Simulation summary

Formula & Symmetry & Case & Functional & Remark & Result & measured \\
\hline
hexagonal NiS$_2$SbTe$_2$ & P$\bar{6}$m2 & - & DFT (r2SCAN) & doubtful: it includes the strain energy of another functional's geometry & E$_f$ 0.08 eV per atom & - \\
orthorhombic ordered InP$_{0.5}$As$_{0.5}$ & Ima2 & - & DFT (r2SCAN) & - & E$_f$ -0.38 eV per atom & - \\
LiAu6Cd & P4/mmm & - & DFT-PBE & - & density of states N(E) averaged over approximately E$_F$ ± 0.2 eV 0.308 states/eV per atom & - \\
NaLiNbSe2 & P3m1 & - & revTPSS & - & density of states N(E) averaged over approximately E$_F$ ± 0.2 eV 0.399 states/eV per atom & - \\
hexagonal CoMoRe$_6$ & P$\bar{6}$m2 & - & MACE-MPA-0 (machine-learned potential) & without LO-TO splitting & maximum zone-center phonon frequency (no LO-TO splitting) 180 1/cm & - \\
SrVO2Se & P4/mmm & - & DFT (LDA) & without LO-TO splitting & maximum zone-center phonon frequency (no LO-TO splitting) 413 1/cm & - \\
monoclinic ordered WSe$_{1.75}$Te$_{0.25}$ & Cm & (100)-plane biaxial strain: +1.2% & PBE+D3(BJ) & - & average volume per atom 20.8 Å3/atom & - \\
orthorhombic HfN$_4$Nb$_2$Zr & Pmmm & +2.25% (100) biaxial strain, out-of-plane dimension fixed & MACE-MPA-0 (machine-learned potential) & - & energy difference ΔE with respect to the unstrained lattice 21.26 meV/atom; half-trace of the in-plane stress tensor (compression negative) 12.54 GPa & - \\
trigonal C$_2$SiTa & P3m1 & - & MACE-MPA-0 (machine-learned potential) & - & C44 41.48 GPa; ν$_H$ 0.356; aggregate compressional wave velocity V$_P$ 5.597 km s⁻¹; v$_t$ (polycrystal) 2.644 km s⁻¹; Debye temperature derived from elastic moduli 381.0 K & - \\
trigonal BaSb$_2$O$_6$ (barium antimonate) & P$\bar{3}$1m & (0001)-plane biaxial strain: -0.8% & SevenNet-0 (machine-learned potential) & - & average volume per atom 16.2 Å3/atom & unstrained BaSb2O6 (P-31m): volume = 15.59 Å³/atom (294 K, diffraction) \\
trigonal CdSeTeZn & P3m1 & [11$\bar{2}$0] axis strained uniaxially by +1.6% & DFT-PBEsol & without LO-TO splitting & maximum zone-center phonon frequency (no LO-TO splitting) 184 1/cm & - \\
monoclinic ordered PdGe$_{0.4}$Si$_{0.6}$ & C2/m & - & MACE-MPA-0 (machine-learned potential) & - & E$_f$ -0.36 eV per atom & - \\
orthorhombic Ag$_6$SbSn & Pmm2 & (001)-plane biaxial strain: +1% & DFT-PBE & - & average volume per atom 20.2 Å3/atom & - \\
melilite-type Ba$_2$Ge$_2$O$_7$Zn & - & - & DFT-PBEsol & - & average volume per atom 16.2 Å3/atom & - \\
rhombohedral CuFeSi$_4$ & R$\bar{3}$m & - & DFT-PBE & - & density of states N(E) averaged over approximately E$_F$ ± 0.2 eV 0.339 states/eV per atom & - \\
TaNbO5 & Pmn21 & +3% uniaxial strain along [001] & DFT-PBEsol & - & energy difference ΔE with respect to the unstrained lattice 8.210 meV/atom; uniaxial stress σ (positive in tension) 6.416 GPa & - \\